Within r2SCAN meta-GGA, cubic B3 C3 Ce1 (Pm$\bar{3}$n, #223) is found to have a largest atomic magnetic moment of 0.98 μB and a saturation magnetisation μ_0M_s of 0.20 T.

Cr$_{2}$GaN MAX phase was studied in DFT (PBEsol), where its largest atomic magnetic moment equals 1.00 μB, its saturation magnetisation μ_0M_s equals 0.00 T, its abs((N_↑ − N_↓)/(N_↑ + N_↓)) at E$_{F}$ equals 0.0 % and its energy change from FM to the most stable non-FM ordering equals -27 meV per magnetic atom. Experimentally, Cr2GaN (P63/mmc) has an ordered moment of 1.56 μB (for Cr, 6 K, neutron powder diffraction).

Within r2SCAN+rVV10, orthorhombic Br4 Co1 Li2 (Cmmm, #65) is found to have a largest atomic magnetic moment of 2.59 μB, a saturation magnetisation μ_0M_s of 0.22 T and an energy change from FM to the most stable non-FM ordering of 118 meV per magnetic atom.

Within r2SCAN+U, monoclinic Mn5 O8 V1 (C2/m, #12) (remark: the magnetic order is undecided) is found to have a largest atomic magnetic moment of 4.02 μB, a saturation magnetisation μ_0M_s of 0.15 T and an energy change from FM to the most stable non-FM ordering of -23.5 meV per magnetic atom.

Within r2SCAN meta-GGA, orthorhombic Co2 Li1 Ni2 Y1 (Imm2, #44) is found to have a largest atomic magnetic moment of 1.75 μB, a saturation magnetisation μ_0M_s of 0.51 T, an abs((N_↑ − N_↓)/(N_↑ + N_↓)) at E$_{F}$ of 53 % and an energy change from FM to the most stable non-FM ordering of 40 meV per magnetic atom.

cubic Ca1 Co1 O3 (Pm$\bar{3}$m, #221) was studied in r2SCAN meta-GGA, where its largest atomic magnetic moment equals 2.09 μB, its saturation magnetisation μ_0M_s equals 0.62 T, its abs((N_↑ − N_↓)/(N_↑ + N_↓)) at E$_{F}$ equals 71 % and its energy change from FM to the most stable non-FM ordering equals 92.8 meV per magnetic atom.

Within r2SCAN+U, triclinic As1 Li1 Mn2 O6 (P1, #1) is found to have a largest atomic magnetic moment of 4.10 μB, a saturation magnetisation μ_0M_s of 0.00 T and an energy change from FM to the most stable non-FM ordering of -14 meV per magnetic atom.

Within r2SCAN meta-GGA, cubic ordered Mg$_{0.5}$Zn$_{0.5}$Co$_{2}$ (F$\bar{4}$3m, #216) is found to have a largest atomic magnetic moment of 1.86 μB, a saturation magnetisation μ_0M_s of 1.02 T, an abs((N_↑ − N_↓)/(N_↑ + N_↓)) at E$_{F}$ of 60 % and an energy change from FM to the most stable non-FM ordering of 149.5 meV per magnetic atom.

ThMn12-type YCo$_{12}$ was studied in r2SCAN meta-GGA, where its largest atomic magnetic moment equals 1.97 μB, its saturation magnetisation μ_0M_s equals 1.55 T, its abs((N_↑ − N_↓)/(N_↑ + N_↓)) at E$_{F}$ equals 63 % and its energy change from FM to the most stable non-FM ordering equals 140 meV per magnetic atom.

Within r2SCAN+U, triclinic Fe3 O6 Zn1 (P1, #1) is found to have a largest atomic magnetic moment of 3.89 μB, a saturation magnetisation μ_0M_s of 0.46 T and an energy change from FM to the most stable non-FM ordering of -122 meV per magnetic atom.

Within r2SCAN+U, monoclinic Mn1 Nd2 O6 Pd1 (P2$_{1}$/c, #14) (remark: 4f moments left out) is found to have a largest atomic magnetic moment of 3.76 μB, a saturation magnetisation μ_0M_s of 0.00 T and an energy change from FM to the most stable non-FM ordering of -57 meV per magnetic atom.

Within r2SCAN+U, cubic Mn7 O8 (Fm$\bar{3}$m, #225) is found to have a largest atomic magnetic moment of 4.24 μB, a saturation magnetisation μ_0M_s of 0.21 T and an energy change from FM to the most stable non-FM ordering of -52.8 meV per magnetic atom.

Li8Fe3Pd9 (Pmmm) was studied in r2SCAN meta-GGA, where its largest atomic magnetic moment equals 3.45 μB, its saturation magnetisation μ_0M_s equals 0.51 T, its abs((N_↑ − N_↓)/(N_↑ + N_↓)) at E$_{F}$ equals 49 % and its energy change from FM to the most stable non-FM ordering equals 9 meV per magnetic atom.

Within r2SCAN+rVV10, monoclinic Br3 Gd5 O10 Se2 (C2/m, #12) (remark: the magnetic order is undecided) is found to have a largest atomic magnetic moment of 6.87 μB, a saturation magnetisation μ_0M_s of 0.00 T and an energy change from FM to the most stable non-FM ordering of -3 meV per magnetic atom.

Within r2SCAN+U, tetragonal Cl1 Fe1 Mo1 O4 (P4/nmm, #129) is found to have a largest atomic magnetic moment of 3.93 μB, a saturation magnetisation μ_0M_s of 0.00 T and an energy change from FM to the most stable non-FM ordering of -19 meV per magnetic atom.

Within r2SCAN meta-GGA, rhombohedral Co1 Fe3 Ge4 (R3, #146) is found to have a largest atomic magnetic moment of 2.11 μB, a saturation magnetisation μ_0M_s of 0.00 T, an abs((N_↑ − N_↓)/(N_↑ + N_↓)) at E$_{F}$ of 0.0 % and an energy change from FM to the most stable non-FM ordering of -6 meV per magnetic atom.

tetragonal Fe1 Mn1 Pt5 Zr1 (I4mm, #107) was studied in r2SCAN meta-GGA, where its largest atomic magnetic moment equals 3.94 μB, its saturation magnetisation μ_0M_s equals 0.00 T, its abs((N_↑ − N_↓)/(N_↑ + N_↓)) at E$_{F}$ equals 0.0 % and its energy change from FM to the most stable non-FM ordering equals -129 meV per magnetic atom.

Within r2SCAN meta-GGA, monoclinic Ag1 F6 Ga1 Li1 (C2/c, #15) is found to have a largest atomic magnetic moment of 0.61 μB, a saturation magnetisation μ_0M_s of 0.00 T and an energy change from FM to the most stable non-FM ordering of -8 meV per magnetic atom.

Within r2SCAN+rVV10, tetragonal In1 Mn1 Pd1 Rh1 (I$\bar{4}$m2, #119) is found to have a largest atomic magnetic moment of 4.09 μB, a saturation magnetisation μ_0M_s of 0.00 T, an abs((N_↑ − N_↓)/(N_↑ + N_↓)) at E$_{F}$ of 0.0 % and an energy change from FM to the most stable non-FM ordering of -49 meV per magnetic atom.

Within r2SCAN+rVV10, orthorhombic Cr1 N2 Na2 (I2$_{1}$2$_{1}$2$_{1}$, #24) is found to have a largest atomic magnetic moment of 1.70 μB, a saturation magnetisation μ_0M_s of 0.37 T, an abs((N_↑ − N_↓)/(N_↑ + N_↓)) at E$_{F}$ of 100 % and an energy change from FM to the most stable non-FM ordering of 35 meV per magnetic atom.

FePtF6 (P-1) was studied in r2SCAN meta-GGA, where its largest atomic magnetic moment equals 3.87 μB, its saturation magnetisation μ_0M_s equals 0.45 T and its energy change from FM to the most stable non-FM ordering equals 13 meV per magnetic atom.

Within r2SCAN+U, CaNiPt3O8 (R-3m) is found to have a largest atomic magnetic moment of 1.72 μB, a saturation magnetisation μ_0M_s of 0.00 T and an energy change from FM to the most stable non-FM ordering of -1 meV per magnetic atom.

monoclinic Co2 Na2 Se5 Sn1 (C2, #5) was studied in BEEF-vdW, where its largest atomic magnetic moment equals 2.08 μB, its saturation magnetisation μ_0M_s equals 0.00 T and its energy change from FM to the most stable non-FM ordering equals -108 meV per magnetic atom.

orthorhombic F4 Mn1 V1 (Cmmm, #65) was studied in r2SCAN+U, where its largest atomic magnetic moment equals 4.27 μB, its saturation magnetisation μ_0M_s equals 0.30 T and its energy change from FM to the most stable non-FM ordering equals -9 meV per magnetic atom.